DFT results

According to an independent-particle absorption spectrum (r2SCAN+rVV10, shifted to HSE06's gap), Ca3PN (Pnma) has a photovoltaic efficiency limit for an absorber thickness of 50 nm of 5.4 %, a birefringence (λ = 589 nm) of 0.057, a refractive index at 589 nm of 2.82 and a theoretical blueshift of the optical absorption onset from the electronic band gap of 0.13 eV.
According to r2SCAN meta-GGA, lithium tetrahydroberyllate (Pc) has an average volume per atom of 9.1 Å^3/atom. Measurements on Li2BeH4 (P21/c) find a volume of 8.76 Å³/atom (293 K, diffraction).
According to r2SCAN meta-GGA, Al2W2TeO12 (Cmm2) has a ΔE_f of -2.19 eV per atom.
At the r2SCAN meta-GGA level, Na2C2O4 (Fddd) shows a maximum phonon frequency ω_max at the Gamma point (no NAC) of 1634 cm⁻¹, a frequency of the most intense Raman mode in the 120–400 cm⁻¹ range of 147 cm⁻¹, a dS/dΩ of the strongest Raman line within 120–400 cm⁻¹ of 24.9 10⁻⁹ per cm and steradian, a differential Raman cross-section per unit volume summed over all non-LO lines between 120 and 400 cm⁻¹ of 66.0 10⁻⁹ per cm and steradian and an integrated intensity of the strongest Raman peak between 120 and 400 cm⁻¹ relative to the whole spectrum of 17 %. In experiments on Na2C2O4 (P21/c), the highest zone-centre phonon is 1643 cm⁻¹ (Raman microprobe).